Calculated properties

MACE-MPA-0 (machine-learned potential) run on Ba2NbO6Zr (Fm-3m) finished: lowest Γ-point phonon frequency excluding acoustic modes (imaginary reported as negative) = 92.86 cm^-1
PET-OMAD-S (machine-learned potential) run on CHf2Si (R-3m) finished: G_VRH = 77.37 GPa, isotropic Young's modulus in the Voigt–Reuss–Hill (VRH) scheme = 199.2 GPa, C11 = 268.1 GPa, C12 = 88.10 GPa, C13 = 110.7 GPa, C33 = 250.2 GPa
optB88-vdW run on NiPtSi2 (Pmn2_1) finished: DOS near EF (about ±0.2 eV) = 0.305 states/eV per atom
DFT (PBEsol) run on Ba3ZrTi2O9 (Cmm2), at 5 GPa finished: lattice constant a = 5.652 Å, b-axis lattice constant = 16.96 Å, lattice parameter c = 4.091 Å, mass density = 6.291 g/cm^3, mean distance to the closest neighbouring atom = 2.099 Å, distance from barium to the closest atom in its first coordination shell = 2.750 Å
DFT (PBE) run on zinc metasilicate (C2/m), -2.4% (010) biaxial strain, out-of-plane dimension fixed finished: calculated minimum direct band gap = 3.071 eV
DFT (PBEsol) run on yttrium orthoaluminate (Imma), -2% (001) biaxial strain finished: average electron effective mass = 0.78 m_e
DFT (PBE) run on CuBiF4 (R-3m), at 2.5 GPa finished: volume per atom = 14 Å3/atom
MACE-MPA-0 (machine-learned potential) run on Ge2IrPt5Si (Pm) finished: lowest Γ-point phonon frequency excluding acoustic modes (imaginary reported as negative) = 25.36 cm^-1
PBE+D3(BJ) run on HfS2Se2Sn (P3m1), at 2 gigapascals finished: lattice constant a = 3.668 Å, lattice parameter c = 11.60 Å, mass density = 6.380 g/cm^3, mean distance to the closest neighbouring atom = 2.593 Å, distance from tin to the closest atom in its first coordination shell = 2.583 Å, d_max from Sn to its first coordination shell = 2.672 Å
GW (G₀W₀@PBE) run on MgO2Sn (I4mm) finished: calculated Eg = 3.1 eV
PBE+D3(BJ) run on PdAsSe (Immm) finished: volume per atom = 18 Å3/atom; vs experiment: PdAsSe (P213): volume = 18.87 Å³/atom (diffraction)
PBE+U run on CrGd3Sb5 (P6_3/mcm) finished: volume per atom = 26 Å3/atom
DFT (PBE) run on Mo5N8W3 (Cm), under uniaxial strain of +0.5% in the [001] direction finished: volume per atom = 10 Å3/atom
LDA+U run on MnO4Ti (Cmmm) (remark: not the ground state) finished: max. atomic spin moment ms = 2.940 Bohr magnetons
DFT-LDA run on FePS3 (C2/m), +1.5% biaxial strain in the (001) plane finished: calculated Eg = 0.0 eV
PET-OMat-S (machine-learned potential) run on InGaAs2 (P3m1), -0.5% biaxial strain in the (0001) plane finished: volume per atom = 27 Å3/atom